DFT results

At the PET-OMat-S (machine-learned potential) level, CdSn₄PbSe₆ in P2/m shows a V/N of 27.6 Å3/atom. At the DFT-PBEsol level, B₇N₃P₃As in Imm2 shows a V/N of 9.2 Å3/atom. According to DFT-r2SCAN, AlRh₂W in P4/mmm has a V/N of 13.9 Å3/atom. According to DFT-r2SCAN, Sn₃AlMg₄Ba₂ in P4̄m2 has a V/N of 28.5 Å3/atom. At the DFT-r2SCAN level, Be₂CdS₃ in Cc shows a V/N of 17.5 Å3/atom. At the SOGGA11 level, Cd₃Pb₂SeTe₄ in I4mm shows a V/N of 29.2 Å3/atom. According to PET-OMat-S (machine-learned potential), TiMnO3 in R3c (at 2.5 GPa) has a V/N of 11.0 Å3/atom. Experimentally, TiMnO3 (R-3) at ambient pressure has a volume of 10.89 Å³/atom (diffraction). According to DFT-r2SCAN, ZrTaSe₂ in P6₃/mmc has a V/N of 21.8 Å3/atom.